DFT results

Within PBE0, rhombohedral LiSbTi2S6 (#146) ([0001] axis strained uniaxially by +1.5%) is found to have a calculated smallest direct gap of 1.975 eV.
Within HSE06@PBE, orthorhombic Ta2O5 (#55) is found to have a calculated smallest direct gap of 4.824 eV. Experimentally, Ta2O5 (Amm2) has a band gap of 4.0 eV (powder, diffuse reflectance).
Within LAK, rhombohedral SrBi2SnO6 (#155) is found to have a calculated smallest direct gap of 1.116 eV.
tetragonal CsKFCl (#123) (lattice parameters set to CsRbFCl values) was studied in PBE+D3(BJ), where its calculated smallest direct gap equals 4.338 eV.
Within PBEsol, rhombohedral ordered Ga0.5Al0.5N (#160) is found to have a calculated smallest direct gap of 0.652 eV.
Within HSE06, rocksalt GaN (#225) is found to have a calculated smallest direct gap of 3.658 eV. In the lab, GaN (P63mc) shows a band gap of 3.3 eV (0 K, direct).
cubic KNbO3 was studied in r²SCAN, where its calculated smallest direct gap equals 2.605 eV.
Within LDA, hexagonal ZnS (#186) (lattice parameters set to ZnSe values) is found to have a calculated smallest direct gap of 1.525 eV. Measurements on unstrained ZnS (β, F-43m) find a band gap of 3.54 eV (300 K).
In7BP6As2 (Pm) was studied in HSE06@PBE, where its calculated smallest direct gap equals 0.859 eV.